Calculated properties

We ran r2SCAN on D03-type V₃Ga (spin-restricted) and found that its ΔE_f is -0.16 eV atom⁻¹.
When MgCuAs (Pnma) is calculated with r²SCAN+rVV10, the ΔE_f is -0.43 eV atom⁻¹.
When TiCu2 (Cmcm) (no spin) is calculated with r2SCAN, the ΔE_f is -0.11 eV atom⁻¹.
We ran r²SCANh on Pb₁₆HfTi₇O₃₂ (Cm) (spin-restricted) and found that its ΔE_f is -2.07 eV atom⁻¹.
We ran HSEsol on Ag₈In₈OTe₁₅ (C2) and found that its ΔE_f is -0.38 eV atom⁻¹.
We ran r²SCAN+rVV10 on CuSn2Sb3 (I-4m2) and found that its ΔE_f is 0.09 eV atom⁻¹.
We ran r2SCAN on Rh₇Ge (Fm3̄m) and found that its ΔE_f is -0.14 eV atom⁻¹.
We ran r²SCAN+rVV10 on NaTmTe₂ (R3̄m) and found that its ΔE_f is -1.54 eV atom⁻¹.
When CaDy3Mn4Si4 (P4mm) is calculated with r2SCAN, the ΔE_f is -0.61 eV atom⁻¹.
When Nowotny–Juza LiZnN is calculated with r2SCAN, the ΔE_f is -0.39 eV atom⁻¹. Measurements on LiZnN (F-43m) find a formation enthalpy of -137 kJ/mol (powder, high-temperature oxide melt drop solution calorimetry).
We ran r2SCAN on CuCoS4 (P21/c) and found that its ΔE_f is -0.31 eV atom⁻¹.
We ran r2SCAN on TiMoN₂ (P6̄m2) and found that its ΔE_f is -1.17 eV atom⁻¹.
We ran r²SCAN+rVV10 on Co₂(HPO₂S)(HPO₃)·2H₂O (Pca2₁) and found that its ΔE_f is -1.25 eV atom⁻¹.
We ran r²SCAN+rVV10 on In₃AlAs₄ (I4̄2m) and found that its ΔE_f is -0.42 eV atom⁻¹.
We ran r2SCAN on Li2SrSnSe4 (I-42m) and found that its ΔE_f is -1.32 eV atom⁻¹.
We ran r2SCAN on ErCoC2 (Amm2) and found that its ΔE_f is -0.42 eV atom⁻¹.